{"formula": "pseudobrookite-type Ti3O5", "xc": "DFT-r2SCAN", "incompressibility [GPa]": 195}
{"formula": "ZnFe2S4", "sg": "No. 121", "xc": "DFT-r2SCAN", "heat of formation [eV atom⁻¹]": -0.61}
{"formula": "Fe7Co8Sb", "sg": "No. 221", "xc": "DFT-r2SCAN", "incompressibility [GPa]": 185}
{"formula": "Ti2GaB2", "sg": "No. 187", "case": "(0001) surface plane", "xc": "DFT-r2SCAN", "surface energy γ [J m⁻²]": 2.25}
{"formula": "BiCu3O4", "sg": "No. 59", "xc": "r2SCAN+rVV10", "volume per atom [Å^3/atom]": 12.7}
{"formula": "orthorhombic TbMnO3", "xc": "DFT-r2SCAN", "modulus of rigidity [GPa]": 81, "Young's modulus [GPa]": 209}
{"formula": "CaI2", "sg": "No. 60", "xc": "DFT-HSE06", "calculated Eg (direct) [eV]": 4.81}
{"formula": "Co3NiPdPtCu4", "sg": "No. 123", "case": "double counting: fixed, bands: pbesol, kelvin: 600", "xc": "PBEsol+DMFT at 600 K with a fixed double counting", "percentage of magnetic-ion-derived states at the poorer edge of the DMFT gap Eg, reported as 0 if Eg is zero or set by a wide band [%]": 0.00}
{"formula": "Mn7Ir2Ga", "sg": "No. 141", "case": "(001) surface plane", "xc": "DFT-r2SCAN", "surface energy γ [J m⁻²]": 1.42}
{"formula": "Si2O3S", "sg": "P21", "xc": "DFT-HSE06", "calculated Eg (direct) [eV]": 6.18}
{"formula": "Cu2Ta4O11", "sg": "No. 15", "xc": "DFT-r2SCAN", "volume per atom [Å^3/atom]": 12.3}
{"formula": "Ge3O5", "sg": "P21/c", "xc": "DFT-r2SCAN", "heat of formation [eV atom⁻¹]": -1.64}
{"formula": "InMoO3", "sg": "No. 2", "xc": "DFT-r2SCAN", "volume per atom [Å^3/atom]": 12.2}
{"formula": "Sr2MoO4", "sg": "Cmce", "xc": "r2SCAN+U", "calculated E_gap [eV]": 1.15, "experimental value": "Sr2MoO4 (I4/mmm): band gap 0 eV (a metal, no gap)"}
{"formula": "Nb3Cr3C", "sg": "Fd-3m", "xc": "DFT-r2SCAN", "ρ_calc [g/cc]": 7.81, "energy above the convex hull of competing phases [meV per atom]": 139, "cohesive energy (E_coh) [eV atom⁻¹]": 5.45, "total density of states (TDOS) at EF [per eV per atom]": 0.19}
{"formula": "Sr5Ni2Pd11", "sg": "No. 166", "case": "(10-11) surface plane", "xc": "DFT-r2SCAN", "surface energy γ [J m⁻²]": 1.18}
{"formula": "CoInGaO4", "sg": "No. 160", "xc": "r2SCAN+U", "largest site-resolved magnetic moment [μ_B]": 2.50, "saturation magnetization [T]": 0.00, "energy of the lowest non-ferromagnetic order relative to the ferromagnetic state [meV per magnetic atom]": -38}
{"formula": "V3O7", "sg": "P21/m", "xc": "r2SCAN+U+rVV10", "remark": "the magnetic order is undecided", "magnetization M [μB/atom]": 0.10}
{"formula": "Li5Cd4Al2VS12", "sg": "No. 6", "xc": "DFT-r2SCAN", "volume per atom [Å^3/atom]": 21.9}
{"formula": "Pb2TiO5", "sg": "No. 46", "xc": "r2SCAN+rVV10", "magnetization M [μB/atom]": 0.00}
{"formula": "Zn3AlCrN4", "sg": "No. 160", "xc": "DFT-r2SCAN", "heat of formation [eV atom⁻¹]": -0.38}
{"formula": "K8Pb2O7(O2)", "sg": "No. 1", "case": "(11-1) surface plane", "xc": "DFT-r2SCAN", "surface energy γ [J m⁻²]": 0.37}
{"formula": "ordered MoTe1.5Se0.5", "sg": "No. 156", "xc": "r2SCAN+rVV10", "O2 uptake by weight in the first reaction step [%]": 7.3}
{"formula": "Ba2NiAlN3", "sg": "No. 2", "xc": "DFT-r2SCAN", "magnetization M [μB/atom]": 0.01}
{"formula": "Be4Ni3Al5O16", "sg": "No. 1", "case": "(10-3) surface plane", "xc": "DFT-r2SCAN", "remark": "may be polar", "surface energy γ [J m⁻²]": 2.02}
{"formula": "CaMgSi", "sg": "No. 216", "xc": "DFT-r2SCAN", "volume per atom [Å^3/atom]": 25.5, "experimental value": "CaMgSi (Pnma): volume 22.68 Å³/atom (100 K, diffraction)"}
{"formula": "Ba2AsN3", "sg": "Cmcm", "case": "(110) surface", "xc": "DFT-r2SCAN", "remark": "perhaps lowered by a distortion", "surface energy γ [J m⁻²]": 0.67}
{"formula": "Cu3Ga2Sb3", "sg": "P21/c", "xc": "r2SCAN+rVV10", "magnetization M [μB/atom]": 0.00}
{"formula": "La2MgGeO6", "sg": "P21/c", "case": "(112) surface", "xc": "DFT-r2SCAN", "ionisation energy [eV]": 6.36}
{"formula": "MgRu3Sb3", "sg": "No. 10", "xc": "r2SCAN+rVV10", "ρ_calc [g/cc]": 9.08, "energy above the convex hull of competing phases [meV per atom]": 135, "cohesive energy (E_coh) [eV atom⁻¹]": 4.47, "total density of states (TDOS) at EF [per eV per atom]": 0.48}
{"formula": "SrIrO4", "sg": "No. 60", "xc": "DFT-r2SCAN", "heat of formation [eV atom⁻¹]": -1.65}
{"formula": "Li5AsO", "sg": "No. 12", "xc": "r2SCAN+rVV10", "ρ_calc [g/cc]": 2.45, "energy above the convex hull of competing phases [meV per atom]": 28, "cohesive energy (E_coh) [eV atom⁻¹]": 3.30}